Simulation summary

- TaW6Mo (Cmmm), neutral Mo monovacancy (V_Mo), 32-atom cell: r2SCAN meta-GGA average DOS within approximately ±0.4 eV of the Fermi level 0.463 states/eV per atom
- SrSiAs2 (I-42d): r2SCAN-L electron band mass 0.41 m0
- InSbSe2 (11-20) surface (R-3m), 10.4 Å film: r2SCAN meta-GGA average nearest-neighbor distance 2.837 angstrom, vertical distance between the film's topmost and bottommost nuclei 8.539 angstrom, shortest nearest-neighbor distance 2.718 angstrom
- TiNbSi4 (C2/m), (100) surface, 13.6 Å film: HSE12s electron work function 4.27 eV
- Ta3TiC3Si (Cm): DFT (PBEsol) compression modulus 168 GPa
- Ga3AlN4 (R3m), neutral Al-on-Ga antisite (Al_Ga) (site 2 of 3), 32-atom cell, from the pure elements: vdW-DF (remark: doubtful: it includes the strain energy of another functional's geometry) E_form -2.42 eV
- Sc10Ge3Te3 (P-62m), neutral Ge-on-Te antisite (Ge_Te), 32-atom cell, from the pure elements: DFT (PBEsol) E_form 0.06 eV
- GeSSe (P21/c), sheet, 1 layer: r2SCAN+D3(BJ) calculated energy gap 2.50 eV
- kesterite Cu2ZnSnSe4 (I-4), Zr substituting for Sn, 1 in 5: HISS calculated maximum gap around the Fermi energy 1.468 eV, calculated energy separation between the highest filled and lowest empty states 1.468 eV; vs measured: undoped Cu2ZnSnSe4 (tetragonal (kesterite or stannite), I-4): band gap 0.93 eV (300 K, spectroscopic ellipsometry)
- MgZn3O4 (100) surface (I4/mmm), 4.3 Å film: DFT (PBEsol) γ_surf 0.81 J/m²
- Nb2Mo2O11 (R-3m): MS2 (remark: doubtful) hole conductivity effective mass (directional harmonic mean) 2.205 m0
- Ga4Al4ON7 (Cm), close pair: DFT (PBEsol) (remark: doubtful) pair interaction energy E_int (negative values indicate attraction) 0.249 eV
- TiTaMn (I4mm): HSE06 hybrid DFT calculated energy gap 0.00 eV
- CsRb2BiF6 (R3), Sb substituting for Bi (Sb_Bi), 1 in 4: DFT (PBEsol) unit cell dimension a 6.872 angstrom, c-axis lattice parameter 16.93 angstrom, average distance from the impurity site to the 6 nearest atoms 2.204 angstrom, relative variation of the volume per atom -1.304 %
- YFePdSi2 (100) surface (I-4m2), 11.8 Å film: HISS (remark: doubtful: it includes the strain energy of another functional's geometry) γ_surf 0.68 J/m²
- 2H delafossite copper aluminum oxide, Zn substituting for Cu (Zn_Cu), 1 in 8: BEEF-vdW net magnetic moment of the simulation cell (spin only) 0.938 Bohr magnetons, largest local spin magnetic moment μ_spin 0.184 Bohr magnetons
- CsCl-type PdAl, Bi atom occupying an Al lattice site, 1 in 16: MACE-MPA-0 (machine-learned potential) energy of substitution 2.57 eV
- Cu2ZnGeS2Se2 (Fmm2), neutral Cu-on-S antisite (Cu_S), 40-atom cell: r2SCAN+D3(BJ)-ATM net magnetic moment of the simulation cell (spin only) 1 Bohr magnetons, largest local spin magnetic moment μ_spin 0.131 Bohr magnetons
- HfAu2Al (Fm-3m), Pt substituting for Au (Pt_Au), 1 in 16: HSE06 hybrid DFT (remark: doubtful) energy of substitution -1.52 eV
- TiNb3C3 (R3m), neutral C monovacancy (V_C) (site 2 of 3), 28-atom cell: HISS average DOS within approximately ±0.4 eV of the Fermi level 0.352 states/eV per atom
- CePtSi (I4_1md): rev-vdW-DF2 average DOS within approximately ±0.2 eV of the Fermi level 1.814 states/eV per atom
- YPd6Zn5, thin film exposing the (010) face, about 12 Å thick ({110} on the underlying tetragonal axes), with Pt for the outermost Pd: HSE06 hybrid DFT calculated energy gap 0.00 eV
- NbMo2 (Fd-3m): PET-OMat-S (machine-learned potential) Voigt–Reuss–Hill shear modulus 34.42 GPa, Young's modulus (Voigt–Reuss–Hill average) 97.90 GPa, c11 245.9 GPa, c12 190.6 GPa, c44 39.84 GPa, max. Γ phonon freq. (computed cell) 337.6 cm⁻¹
- BaCuCrTe3 (010) surface (P2_1/m), 6.3 Å film: PBEsol+DMFT largest long-lived d-shell local moment in the paramagnetic state 4.112 Bohr magnetons, largest instantaneous d-shell moment m_inst 4.230 Bohr magnetons
- SnGeO4 (Cmmm), Fe substituting for Ge, 1 in 8: r2SCAN meta-GGA net magnetic moment of the simulation cell (spin only) 4 Bohr magnetons, largest local spin magnetic moment μ_spin 3.271 Bohr magnetons
- Na2Nb2Se3S (P3m1), (11-20) surface, 3.5 Å film: r2SCAN meta-GGA calculated energy gap 0.00 eV
- In4PAsSb2 (P-4m2), neutral P monovacancy (V_P), 32-atom cell, from the pure elements: MS0 (remark: doubtful: it includes the strain energy of another functional's geometry) E_form 2.32 eV
- Hf2VSe3Te3 (Cm), nanosheet, 1 layer: rVV10 average DOS within approximately ±0.2 eV of the Fermi level 0.484 states/eV per atom, spin polarization P close to the Fermi level 72.47 %, largest local spin magnetic moment μ_spin 1.482 Bohr magnetons
- Sc5Ag4Al (P4/mmm): PET-MAD-S 1.6 (machine-learned potential) formation energy -0.32 eV/atom
- In4Ga3Te6Se (P-1), neutral interstitial In (In_i), 28-atom cell: OFR2 average DOS within approximately ±0.4 eV of the Fermi level 0.415 states/eV per atom
- MgCdHg3Te5 (010) surface (Imm2), 9.2 Å film: DFT (PBEsol) γ_surf 0.22 J/m²
- TiPdZn2 (110) surface (F-43m), 10.8 Å film: DFT (PBEsol) γ_surf 1.74 J/m²